Computed values

anti-NiAs-type NbN was studied in HSE06, where its density of states within about 0.2 eV of the Fermi level equals 0.140 states/eV per atom.
Al3Fe4Ge [P4/mmm, No. 123] was studied in PBEsol, where its density of states within about 0.2 eV of the Fermi level equals 0.966 states/eV per atom, its spin polarisation near the Fermi level equals -53.07 %, its shear modulus (Hill average) equals 114.6 GPa, its Young's modulus (Hill average) equals 288.2 GPa, its elastic constant C11 equals 311.2 GPa and its elastic constant C12 equals 145.6 GPa.
LaY4Cd5 [P4/mmm] (on the lattice of LaY4In5) was studied in TASK, where its density of states within about 0.2 eV of the Fermi level equals 0.676 states/eV per atom.
Al2Ir3Ta [P4/mmm, No. 123] (at 5 GPa) was studied in HSE06, where its density of states within about 0.2 eV of the Fermi level equals 0.219 states/eV per atom, its shear modulus (Hill average) equals 163.9 GPa, its Young's modulus (Hill average) equals 415.8 GPa, its elastic constant C11 equals 549.7 GPa, its elastic constant C12 equals 161.9 GPa and its elastic constant C13 equals 192.2 GPa.
Within r2SCAN+D3(BJ)-ATM, In5AuSc [P4/mmm, No. 123] (uniaxial strain ε = -3% along [001]) is found to have a density of states within about 0.2 eV of the Fermi level of 0.419 states/eV per atom, an energy relative to the unstrained cell of 4.813 meV/atom and a uniaxial stress, positive in tension of -2.358 GPa.
Within N12-SX, NiSi [Pmmn, No. 59] ([001]–[010] shear strain: +3.38%) is found to have a density of states within about 0.2 eV of the Fermi level of 0.184 states/eV per atom and a mean Fermi velocity of 7.977 10⁵ m/s.
Within PBEsol, Pd2Fe5Mn [Pmmm, No. 47] (ε_biax = +1% in the (001) plane) is found to have a density of states within about 0.2 eV of the Fermi level of 0.824 states/eV per atom, a spin polarisation near the Fermi level of -46.17 %, a largest spin moment on one atom of 3.361 μB, an energy relative to the unstrained cell of 0.815 meV/atom and a mean in-plane stress, positive in tension of 1.053 GPa.
BiMg2I [P4/mmm, No. 123] was studied in TM, where its density of states within about 0.2 eV of the Fermi level equals 0.303 states/eV per atom and its mean Fermi velocity equals 5.269 10⁵ m/s.
Within rev-vdW-DF2, ZrSnSSe3 [Cm] (+0.8% biaxial strain in the (100) plane) is found to have a density of states within about 0.2 eV of the Fermi level of 0.285 states/eV per atom, an energy relative to the unstrained cell of 1.063 meV/atom and a mean in-plane stress, positive in tension of 0.754 GPa.
Pb3Pt2 [P-3m1, No. 164] was studied in PBEsol, where its density of states within about 0.2 eV of the Fermi level equals 0.438 states/eV per atom, its shear modulus (Hill average) equals 16.69 GPa, its Young's modulus (Hill average) equals 46.90 GPa, its elastic constant C11 equals 105.8 GPa, its elastic constant C12 equals 77.79 GPa and its elastic constant C13 equals 72.01 GPa.
As measured, Al2La (Fd-3m) has a C11 of 144 GPa. cubic Laves phase Al2La [Fd-3m, No. 227] was studied in r2SCAN, where its density of states within about 0.2 eV of the Fermi level equals 0.582 states/eV per atom, its shear modulus (Hill average) equals 49.24 GPa, its Young's modulus (Hill average) equals 119.8 GPa, its elastic constant C11 equals 147.2 GPa, its elastic constant C12 equals 32.15 GPa and its elastic constant C44 equals 44.36 GPa.
Mn2RuInN [P4/mmm] was studied in PBEsol, where its density of states within about 0.2 eV of the Fermi level equals 0.806 states/eV per atom, its spin polarisation near the Fermi level equals -7.08 %, its largest spin moment on one atom equals 1.578 μB, its magnetocrystalline anisotropy (positive for an easy axis) equals 0.071 meV/atom, its magnetocrystalline anisotropy per volume (positive for an easy axis) equals 0.952 MJ/m³ and its orbital moment of the most magnetic element equals 0.020 μB.
Within PBEsol, Cu5AuP [P4/mmm, No. 123] is found to have a density of states within about 0.2 eV of the Fermi level of 0.375 states/eV per atom.
Within HSE06, B20 CrGe ([111] axis strained by +1.5%, remaining dimensions unchanged) is found to have a density of states within about 0.2 eV of the Fermi level of 0.239 states/eV per atom, a spin polarisation near the Fermi level of -56.92 %, a largest spin moment on one atom of 3.193 μB, an energy relative to the unstrained cell of 48.34 meV/atom and a uniaxial stress, positive in tension of -9.741 GPa.
Within r2SCAN, WTa7 [C2/m, No. 12] ([010]–[001] shear strain: +2.25%) is found to have a density of states within about 0.2 eV of the Fermi level of 1.080 states/eV per atom, an energy relative to the unstrained cell of 2.018 meV/atom and a shear stress of 1.592 GPa.
Ni7Zr [P-6m2, No. 187] (in the TaNi7 lattice) was studied in r2SCAN, where its density of states within about 0.2 eV of the Fermi level equals 1.297 states/eV per atom, its spin polarisation near the Fermi level equals -67.88 % and its largest spin moment on one atom equals 0.556 μB.
RhFeBaO6 [P312, No. 149] (at 4.5 GPa) was studied in PBEsol (remark: doubtful), where its density of states within about 0.2 eV of the Fermi level equals 0.238 states/eV per atom, its spin polarisation near the Fermi level equals 38.78 % and its largest spin moment on one atom equals 1.722 μB.
ScTa5 [Cm] (at 1 GPa) was studied in r2SCAN, where its density of states within about 0.2 eV of the Fermi level equals 0.949 states/eV per atom.
Within r2SCAN+D3(BJ), 6R-TaS2 (ε_biax = -1.5% in the (0001) plane) is found to have a density of states within about 0.2 eV of the Fermi level of 0.533 states/eV per atom, an energy relative to the unstrained cell of 7.264 meV/atom and a mean in-plane stress, positive in tension of -4.065 GPa.
Within PBEsol, CaPd2SiP [I4mm] (+1% uniaxial strain along [100]) is found to have a density of states within about 0.2 eV of the Fermi level of 0.444 states/eV per atom, an energy relative to the unstrained cell of 0.686 meV/atom and a uniaxial stress, positive in tension of 1.314 GPa.
Ga3ZnCu4 [R-3m, No. 166] was studied in PBEsol, where its density of states within about 0.2 eV of the Fermi level equals 0.288 states/eV per atom.
TaNb3B4 [Pm-3m] was studied in SG4, where its density of states within about 0.2 eV of the Fermi level equals 0.212 states/eV per atom.
PtCoFe2La2B4 [C222, No. 21] (uniaxial strain ε = -1.5% along [001]) was studied in HSE06, where its density of states within about 0.2 eV of the Fermi level equals 0.271 states/eV per atom, its energy relative to the unstrained cell equals 3.309 meV/atom and its uniaxial stress, positive in tension equals -5.106 GPa.
Within vdW-DF2, Ni7Hf [P-6m2, No. 187] is found to have a density of states within about 0.2 eV of the Fermi level of 1.577 states/eV per atom, a spin polarisation near the Fermi level of -38.51 % and a largest spin moment on one atom of 0.263 μB.
P [Pm-3m, No. 221] (at 2.5 GPa) was studied in r2SCAN, where its density of states within about 0.2 eV of the Fermi level equals 0.283 states/eV per atom and its mean Fermi velocity equals 16.72 10⁵ m/s.
As measured, unstrained Mn2YbGe2 (I4/mmm) has an ordered moment of 3.03 μB (powder, for Mn, 10 K, neutron diffraction). Mn2YbGe2 [I4/mmm, No. 139] (+1.6% biaxial strain parallel to (001), zero out-of-plane strain) was studied in r2SCAN (remark: not the ground state; 4f moments left out), where its density of states within about 0.2 eV of the Fermi level equals 0.369 states/eV per atom, its spin polarisation near the Fermi level equals 4.95 %, its largest spin moment on one atom equals 3.884 μB, its energy relative to the unstrained cell equals 4.087 meV/atom and its mean in-plane stress, positive in tension equals 2.338 GPa.
Within revTPSS, BiY2C2 [I4/mmm, No. 139] is found to have a density of states within about 0.2 eV of the Fermi level of 0.307 states/eV per atom.
PtCo6Rh [P4/mmm, No. 123] (ε_biax = -4.5% in the (100) plane) was studied in r2SCAN, where its density of states within about 0.2 eV of the Fermi level equals 0.809 states/eV per atom, its spin polarisation near the Fermi level equals -60.57 % and its largest spin moment on one atom equals 2.022 μB.
Within r2SCAN, Al2Zr2Sc4SiC [I4/mmm, No. 139] (uniaxial strain ε = -2.4% along [100]) is found to have a density of states within about 0.2 eV of the Fermi level of 0.445 states/eV per atom, an energy relative to the unstrained cell of 4.847 meV/atom and a uniaxial stress, positive in tension of -3.080 GPa.
Lu3TiSn2N2 [P3m1] was studied in HSE06, where its density of states within about 0.2 eV of the Fermi level equals 0.343 states/eV per atom.
Ni4PtPdB2 [Amm2, No. 38] (ε_biax = -0.8% in the (001) plane) was studied in WC, where its density of states within about 0.2 eV of the Fermi level equals 0.652 states/eV per atom.
GaIn2Zr3 [P4/mmm, No. 123] (uniaxial strain ε = -2.25% along [100]) was studied in HSE06, where its density of states within about 0.2 eV of the Fermi level equals 0.564 states/eV per atom, its energy relative to the unstrained cell equals 6.229 meV/atom and its uniaxial stress, positive in tension equals -4.135 GPa.